Compound  Space group  System  Theory  Remark  Result  experiment
PtPdSi2  Pmc21  +3% biaxial strain in the (001) plane, other dimensions held  GGA-PBEsol  -  electronic density of states near the Fermi level (within about 0.2 eV) 0.268 states/eV per atom; average in-plane normal stress (+ tensile, − compressive) 10.39 GPa  -
NiAuSi$_4$  P4/mmm  -  GGA-PBE  -  E$_{form}$ 0.0 eV per atom  -
MgZnO$_2$  Pc  -  GGA-PBEsol  -  static dielectric constant 8  -
TiMo$_2$S$_3$Se$_3$  P3m1  -  DFT-LDA  doubtful: it includes the strain energy of another functional's geometry  E$_{form}$ -1.0 eV per atom  -
Sr$_2$MgReO$_6$  Fm$\bar{3}$m  -  MACE-MPA-0 (machine-learned potential)  -  volume per atom 13 Å³ per atom  Sr2MgReO6 (I4/mmm): volume 12.30 Å³/atom (diffraction)
CsPbICl$_2$  P4/mmm  -  r²SCAN+D3(BJ)  -  volume per atom 41 Å³ per atom  -
MoSSe  P$\bar{6}$m2  -  rev-vdW-DF2  -  lattice constant a 3.232 Å; unit-cell parameter c 12.68 Å; density 5.992 g cm⁻³; average distance from each atom to its closest neighbor 2.475 Å; min. Se–1NN distance 2.526 Å; longest Se bond length in the first coordination shell 2.526 Å  -
Pb2ZrTiO6  Pmm2  started as Pm  SevenNet-0 (machine-learned potential)  -  volume per atom 14 Å³ per atom  -
PtPdNi$_2$Ge$_4$  Pm  uniaxially strained by -2.25% along [010]  PET-OMat-S (machine-learned potential)  -  volume per atom 15 Å³ per atom  -
CuGaAsCl  I2$_1$2$_1$2$_1$  -1.6% (100) biaxial strain  GGA-PBE  doubtful: the gap is so narrow that the bands may be inverted  orientationally averaged effective hole mass (harmonic average) 0.944 m₀  -
B2 AlCo  Pm-3m  -  r2SCAN meta-GGA  -  electronic density of states near the Fermi level (within about 0.2 eV) 0.346 states/eV per atom; G$_{VRH}$ 134.2 GPa; Hill Young's modulus E$_H$ 328.9 GPa; elastic constant C$_{11}$ 333.2 GPa; elastic constant C$_{12}$ 133.3 GPa; elastic constant C$_{44}$ 163.4 GPa  Young's modulus 300 GPa (B2, 250 K)
Cd7S4Se3  R3m  -  optB88-vdW  -  electron band mass 0.08 m₀  -
CoCuAl2  P4/mmm  -  PET-OMat-S (machine-learned potential)  without LO-TO splitting  highest phonon wavenumber at q = 0 (without LO–TO splitting) 354 cm-1  -
ZrGeSi$_2$O$_8$  Imm2  -  GGA-PBEsol  -  volume per atom 9 Å³ per atom  -
ZrTaC$_2$  R$\bar{3}$m  under uniaxial strain of +2.4% in the [0001] direction, other dimensions fixed  rev-vdW-DF2  -  electronic density of states near the Fermi level (within about 0.2 eV) 0.287 states/eV per atom; average Fermi velocity 7.277 10⁵ m/s; E$_{strained}$ − E$_{unstrained}$ 10.81 meV per atom; uniaxial tensile stress (negative in compression) 11.96 GPa  -
Ag6GeWS8  Pm  -  PET-OMat-S (machine-learned potential)  -  G$_{VRH}$ 12.87 GPa; Hill Young's modulus E$_H$ 35.33 GPa; ν$_{VRH}$ 0.372; longitudinal acoustic velocity (polycrystalline average) 3.511 km/s; isotropic aggregate V$_S$ 1.584 km/s; Θ$_D$ (elastic) 185.8 K  -
Ru$_2$Ni  C2/m  -0.5% (001) biaxial strain  GGA-PBEsol  -  electronic density of states near the Fermi level (within about 0.2 eV) 1.184 states/eV per atom; E$_{strained}$ − E$_{unstrained}$ 1.029 meV per atom; average in-plane normal stress (+ tensile, − compressive) -2.494 GPa  -
Mn$_2$SSe  R$\bar{3}$m  ferromagnetic (10$\bar{1}$0) planes stacked antiferromagnetically  GGA-PBE  -  electronic density of states near the Fermi level (within about 0.4 eV) 0.415 states/eV per atom; maximum local spin moment 4.087 Bohr magnetons; total energy relative to the ferromagnetically initialized calculation -28.78 meV per Mn atom  -
Mo$_2$S$_3$Se  P3m1  uniaxially strained by -1% along [0001]  PET-MAD-S 1.6+D3(BJ) (machine-learned potential)  -  E$_{strained}$ − E$_{unstrained}$ 0.328 meV per atom; uniaxial tensile stress (negative in compression) -0.598 GPa  -
SiGe  P6$_3$mc  in the unit cell of SiSn  GGA-PBE  -  compression modulus 17 GPa  -
BiAlO3  R-3  -  DFT-LDA  -  calculated energy gap 3.0 eV  -
Ti2Ag  I4/mmm  -  PET-OMat-S (machine-learned potential)  without LO-TO splitting  highest phonon wavenumber at q = 0 (without LO–TO splitting) 282 cm-1  -
AgCrHfS$_4$  P2/m  -  PET-OMat-S (machine-learned potential)  -  volume per atom 21 Å³ per atom  -
CdMnSe$_2$  R$\bar{3}$m  uniaxially strained by +0.75% along [0001]  GGA-PBE  -  magnetization M 0.0 μB per atom  -